wurtzite CdSe (P63mc), (11-20) surface, 6.4 Å film | PBE0@PBE | electron affinity 3.50 eV; vs experimental value: CdSe (P63mc): electron affinity 4.95 eV (approximate value)
ZrO2(100) slab (P4_2/nmc, #137), 5.4 Å thick | DFT (PBEsol) | electron affinity 2.17 eV; vs experimental value: ZrO2 (phase not stated): electron affinity 2.4 eV
BiSbSe2Te (R3m, #160), ultrathin sheet, 1 ML | DFT (PBE) | electron affinity 4.66 eV
galena (PbS) (Fm-3m, #225), (001) surface plane, 6.0 Å thick | DFT (PBEsol) | electron affinity 3.00 eV; vs experimental value: PbS (Fm-3m): electron affinity 4.6 eV (300 K)
Al2PAs (R3m), (11-20) surface, 5.9 Å film | r2SCAN meta-GGA | electron affinity 5.13 eV
Bi3SbS3Te3, neutral missing sulfur atom (v(S)) (next to 4 Bi and 2 Sb) in a sheet, periodic cell with 20 atoms | DFT (PBE) (remark: doubtful) | electron affinity 4.41 eV
ordered Mo0.5W0.5S2, ultrathin sheet | DFT (PBE) | electron affinity 4.00 eV
MgCd2Zn3O6, thin (10-10)-oriented layer, film thickness ca. 10 Å, Miller–Bravais indices {11-20} in the hexagonal parent, Hg substitution at the outermost Cd positions | DFT (PBE) | electron affinity 4.79 eV
Te2Se(100) slab (C2, #5), 7.2 Å thick | LDA+SOC | electron affinity 4.28 eV
NiBr2 (R-3m, #166), ultrathin sheet, 1 ML | DFT-LDA | electron affinity 5.56 eV
beta-InSe, ultrathin sheet, 3-layer stack | PBE+D3(BJ) | electron affinity 4.69 eV; vs experimental value: InSe (layered, R3m): electron affinity 4.45 eV (few layers)
Mg2SnZn3S3Se3(10-10) slab (P31m, #157), 18.1 Å thick | DFT (PBE) | electron affinity 3.50 eV